Calculated properties

compound; symmetry; case; functional; remark; result; expt.
AuAg2Sn; P4/mmm; In substituting for Ag, 1 in 16; DFT-HSE06; -; density of states within about 0.4 eV of the Fermi level 0.260 states/eV per atom; -
Al2IrLa; R3m, no. 160; Ni_Al (site 2 of 2), 1 in 16; DFT-HSE06; -; density of states within about 0.4 eV of the Fermi level 0.501 states/eV per atom; -
LaNiGe; P63/mmc; (11-20) surface, 4.1 Å film; r2SCAN+rVV10; -; work function 3.7 eV; -
Zr4GaSb; P4/mcc; Al substituting for Ga, 1 in 4; r2SCAN+SOC; doubtful: it includes the strain energy of another functional's geometry; substitution energy 0.5 eV; -
FeMn4Ge3; P-31m, no. 162; Mn_i×, 32-atom cell, from the pure elements; DFT-HSE06; doubtful: it includes the strain energy of another functional's geometry; defect formation energy 3.6 eV; -
AlFeMn2Nb2; Cmcm, no. 63; -; DFT-r2SCAN; -; "density 7.467 g/cm³; mean distance to the nearest neighbour 2.552 Å; lattice constant a 4.947 Å; lattice constant b 8.439 Å; lattice constant c 8.065 Å; mean distance from Mn to its 12 nearest neighbours 2.672 Å"; -
Ta2Nb; I4/mmm; neutral O interstitial, 27-atom cell; DFT-r2SCAN; -; largest shift of a host atom 0.371 Å; -
TaHfTiSe6; P1, no. 1; -; HSE06+D3(BJ); -; density of states within about 0.4 eV of the Fermi level 0.303 states/eV per atom; -
Ti2Hf2S5Se3; Pm, no. 6; -; rVV10; -; density of states within about 0.4 eV of the Fermi level 0.222 states/eV per atom; -
(11-20) AlBAs2 surface; R3m, no. 160; 7.3 Å film; r2SCAN+D3(BJ); -; electron affinity 4.3 eV; -
SnCu3; P63/mmc, no. 194; Pt_Sn, 1 in 6; DFT-PBEsol; -; density of states within about 0.4 eV of the Fermi level 0.311 states/eV per atom; -
AgTiHfHg; Cmm2, no. 35; -; DFT-PBEsol; -; "density of states within about 0.4 eV of the Fermi level 0.568 states/eV per atom; shear modulus (Hill average) 42.33 GPa; Young's modulus (Hill average) 113.5 GPa; Poisson's ratio (Hill average) 0.341; longitudinal speed of sound in a polycrystal 3.844 km/s; transverse speed of sound in a polycrystal 1.888 km/s"; -
CrCoO4; Cmcm, no. 63; -; DFT-PBEsol; -; "density 4.650 g/cm³; mean distance to the nearest neighbour 1.709 Å; lattice constant a 5.393 Å; lattice constant b 7.918 Å; lattice constant c 5.852 Å; mean distance from Co to its 6 nearest neighbours 1.904 Å"; "a = 5.524, b = 8.308 Å (powder, X-ray diffraction, on the paper's own axes); CrCoO4 (phase not stated): density 4 g/cm³ (298 K)"
Cd4Zn3S7; Imm2; Se substituting for S (site 1 of 7), 14.3% Se; DD-RSH-CAM; -; "calculated widest gap near the Fermi level 2.489 eV; calculated gap between filled and empty levels 2.489 eV"; -
(001) IrRu surface; Pmma, no. 51; 14.1 Å film; HISS; -; density of states within about 0.2 eV of the Fermi level 0.727 states/eV per atom; -
Sn6Nb6Ca; P6/mmm, no. 191; Pb_Sn (site 2 of 3), 1 in 18; rev-vdW-DF2; -; density of states within about 0.4 eV of the Fermi level 0.527 states/eV per atom; -
(001) Ga2Cu4Au5 surface; C2/m, no. 12; 9.6 Å film; optB88-vdW; -; work function 4.8 eV; -
BaGa2Ge2; Cmcm; -; WC; -; density of states within about 0.4 eV of the Fermi level 0.202 states/eV per atom; -
Ga3PtRu2; P4/mmm, no. 123; -; DFT-HSE06; -; density of states within about 0.2 eV of the Fermi level 0.239 states/eV per atom; -
Fe7Si; I4/mmm, no. 139; -; DFT-HSE06; -; calculated band gap 0.0 eV; -
(001) Ga4SiO8 surface; C2/m, no. 12; 22.6 Å film; DFT-PBEsol; -; ionization potential 6.7 eV; -
Pb5STe4; Immm, no. 71; -; SevenNet-l3i5 (machine-learned potential); -; elastic Debye temperature 166.1 K; -
Ru3Mn3V2; R3m, no. 160; v_Mn× (next to 1 Mn, 7 Ru and 6 V), 32-atom cell; DFT-r2SCAN; doubtful; "density of states within about 0.4 eV of the Fermi level 0.821 states/eV per atom; spin polarisation near the Fermi level 7.17 %; net spin moment of the cell 38.2 μB; largest spin moment on one atom 3.770 μB"; -
NiFe3Ti4; Pmmm, no. 47; -; r2SCAN+SOC; -; density of states within about 0.4 eV of the Fermi level 0.716 states/eV per atom; -